TmNi4In (space group F-43m) by r²SCAN => volume 14 Å³ per atom [experiment: volume 14.25 Å³/atom (diffraction)]
ordered PtI₁.₅Cl₀.₅ (space group P2₁) by r²SCAN => volume 33 Å³ per atom
ordered RbBa₀.₅Ca₀.₅F₃ (space group P2₁) by LDA => volume 19 Å³ per atom
TbNi₂As₂ (space group Pnma) by r²SCAN => volume 17 Å³ per atom
La₃Sc (space group Pm3̄m) by PBE => volume 34 Å³ per atom
LaFeH₇ (space group R3m) by r²SCAN => volume 8 Å³ per atom
ThTeF₂ (space group Cmcm) by r2SCAN+D4 => volume 23 Å³ per atom
Ca₃Pt₂ (space group R3̄) by r²SCAN => volume 25 Å³ per atom
AcSnI (space group C2/m) by r2SCAN+rVV10 => volume 40 Å³ per atom
NaCl-type CeN by r2SCAN+rVV10 => volume 16 Å³ per atom [experiment: volume 15.73 Å³/atom (diffraction)]
AuCu3-type UIr₃ by r²SCAN => volume 16 Å³ per atom [experiment: volume 16.45 Å³/atom (diffraction)]
LaCoSb₂ (space group P4/nmm) by r2SCAN+rVV10 => volume 24 Å³ per atom
BaSrP₂O₇ (space group Cmc2₁) by r2SCAN+rVV10 => volume 14 Å³ per atom
NbSiAs₂Te (space group P3m1) by r2SCAN+rVV10 => volume 24 Å³ per atom
Tl₃AsSe₄ (space group R3m) by r²SCAN => volume 30 Å³ per atom
cubic perovskite AgMgF3 (space group Pm-3m) by r²SCAN => volume 12 Å³ per atom
Y₂Ni₂Sn (space group Immm) by r²SCAN => volume 20 Å³ per atom
K₂Se₂S (space group Cmc2₁) by r2SCAN+rVV10 => volume 29 Å³ per atom
Na₃VO₃S (space group R3c) by r²SCAN => volume 16 Å³ per atom
half-Heusler LiMgBi by r2SCAN+rVV10 => volume 26 Å³ per atom
MgRh₂Ge (space group I4/mmm) by r²SCAN => volume 14 Å³ per atom
V₇Fe₁₄Ga₃Ge₄ (space group Immm) by r²SCAN => volume 12 Å³ per atom
Na2SiTeO6 (space group P-1) by PBE => volume 12 Å³ per atom
ThW₂Si₂C (space group P4/mmm) by r²SCAN => volume 16 Å³ per atom
ZrO(TeO3) (space group P21/c) by r2SCAN+D4 => volume 13 Å³ per atom
Ca₄AsCl₅ (space group Cmmm) by r2SCAN+rVV10 => volume 27 Å³ per atom
TlBiO2 (space group P21/m) by r2SCAN+rVV10 => volume 20 Å³ per atom
Ba₃GeO₅ (space group P4/ncc) by r²SCAN => volume 17 Å³ per atom
Na₂(NO₂)(NO₃) (space group C2) by r²SCAN => volume 12 Å³ per atom
RhTeI (space group P3̄m1) by r2SCAN+rVV10 => volume 27 Å³ per atom
HfOsSi (space group P6̄2m) by r²SCAN => volume 16 Å³ per atom
Pa₃Sc (space group Pm3̄m) by PBE => volume 25 Å³ per atom